DFT results

RbIrS₂ in R3m, #160 / HISS / theoretical direct gap Eg,dir: 3.076 eV
rock salt AgCl, uniaxially strained by +1.6% along [111], zero transverse strain / GFN1-xTB (tight binding) / theoretical direct gap Eg,dir: 3.103 eV [experimental value: unstrained AgCl (Fm-3m): smallest direct gap = 5.15 eV (single crystal, direct transition at zone centre)]
GeSi₇ in Cm, #8, under biaxial strain of -2.4% in the (001) plane, other dimensions fixed / LC-ωPBE / theoretical direct gap Eg,dir: 5.799 eV / strain energy per atom: 20.30 meV atom⁻¹ / average in-plane stress (tensile positive): -7.170 GPa
Cs2AuI in R3m / RS-DDH / theoretical direct gap Eg,dir: 4.680 eV
RbTl₂InBr₄ in P2/m, #10 / hybrid DFT (HSE06) / theoretical direct gap Eg,dir: 2.668 eV
KAsF₆ in R3̄, #148, uniaxially strained by -1.5% along [0001] / AM05 / theoretical direct gap Eg,dir: 5.550 eV
Ga₂AlPAs₂ in P3m1, #156, (0001) biaxial strain, ε = +1.5% / GW (G0W0@r2SCAN) / theoretical direct gap Eg,dir: 2.035 eV
NaIn2SbTe2 in I-4m2 / CAM-B3LYP / theoretical direct gap Eg,dir: 3.244 eV
wolframite-type ScNbO₄ in P2/c, #13 / r2SCAN0 / theoretical direct gap Eg,dir: 6.283 eV [experimental value: band gap = 4.8 eV (monoclinic wolframite-type, powder, UV-vis diffuse reflectance)]
TiO₂-II in Pbcn, #60, uniaxially strained by +2.4% along [010] / hybrid DFT (HSE06) / theoretical direct gap Eg,dir: 4.197 eV [experimental value: unstrained TiO2 (anatase, I41/amd): smallest direct gap = 3.5 eV]
MgCdS2 in P3m1, -3% uniaxial strain along [1-100] / hybrid DFT (HSE06) / theoretical direct gap Eg,dir: 2.776 eV
BiSBr in P2₁/m, #11 / HSE06+D3 / theoretical direct gap Eg,dir: 2.623 eV [experimental value: BiSBr (Pnma): smallest direct gap = 2.03 eV (film, photothermal deflection spectroscopy)]
Cd₂MgSeTe₂ in C2, #5 / optPBE-vdW / theoretical direct gap Eg,dir: 0.485 eV
MgNa₂SnSSe₃ in Cm, #8, at the lattice parameters of MgAg₂SnSSe₃ / hybrid DFT (HSE06) / theoretical direct gap Eg,dir: 2.462 eV
Pb3Zn2Se5 in R3m, +1% biaxial strain in the (0001) plane / rVV10 / theoretical direct gap Eg,dir: 0.676 eV
CdP₄ in P2₁/c, #14, at the lattice parameters of MgP₄ / hybrid DFT (HSE06) / theoretical direct gap Eg,dir: 1.043 eV [experimental value: unstrained CdP4 (monoclinic, P21/c): optical gap = 1.0 eV (polycrystal, 300 K, optical absorption edge)]
CdZn₂Te₃ in Cc, #9 / hybrid DFT (HSE06) / theoretical direct gap Eg,dir: 1.955 eV
Mg₂PbGeP₄ in I4̄, #82, at the lattice parameters of Mg₂PbGeAs₄ / hybrid DFT (HSE06) / theoretical direct gap Eg,dir: 1.186 eV
Zn₆TiO₈ in Fm3̄m, #225, uniaxially strained by -1.5% along [111] / DFT (LDA) / theoretical direct gap Eg,dir: 1.464 eV
hexagonal WSi2 in P6222 / hybrid DFT (HSE06) / theoretical direct gap Eg,dir: 1.097 eV
NaAlSnTeSe₃ in P1, #1, at 4 GPa / HSE12 / theoretical direct gap Eg,dir: 3.023 eV
CsCaCO₃F in P6̄m2, #187, at the lattice parameters of CsSrCO₃F / hybrid DFT (HSE06) / theoretical direct gap Eg,dir: 5.859 eV
MgBe₂Se₃ in Cc, #9 / RS-DDH / theoretical direct gap Eg,dir: 4.111 eV
MgAg₂GeSe₄ in I4̄, #82 / vdW-DF3-opt1 / theoretical direct gap Eg,dir: 0.421 eV
Pb₃CdSTe₃ in Amm2, #38 / GLLB-SC / theoretical direct gap Eg,dir: 1.433 eV
GeSi₃ in P2/m, #10, (010) biaxial strain, ε = -1.5% / hybrid DFT (HSE06) / theoretical direct gap Eg,dir: 0.597 eV / strain energy per atom: 6.411 meV atom⁻¹ / average in-plane stress (tensile positive): -3.356 GPa
Ge5SSe2Te2 in R3m, +1% biaxial strain in the (0001) plane / DFT (r2SCAN) / theoretical direct gap Eg,dir: 0.709 eV
CdSiF₆ in R3̄, #148 / r2SCAN+D3(BJ)-ATM / theoretical direct gap Eg,dir: 6.245 eV
Zn₂SSe in R3m, #160, (0001) biaxial strain, ε = +1% / DFT (LDA) / theoretical direct gap Eg,dir: 1.227 eV
Sb₄Se₄BrCl₃ in P3m1, #156, uniaxially strained by -1.2% along [11̄00] / HSE06+D3(BJ) / theoretical direct gap Eg,dir: 1.458 eV
wurtzite ZnTe, applied [11̄00]–[112̄0] shear of +1.8% / hybrid DFT (HSE06) / theoretical direct gap Eg,dir: 2.223 eV [experimental value: ZnTe (P63mc): band gap = 2.3 eV (nanostructure, micro-photoluminescence of single nanowires at room temperature)]
CsVCl₆ in F4̄3m, #216 / HSE12 / theoretical direct gap Eg,dir: 2.574 eV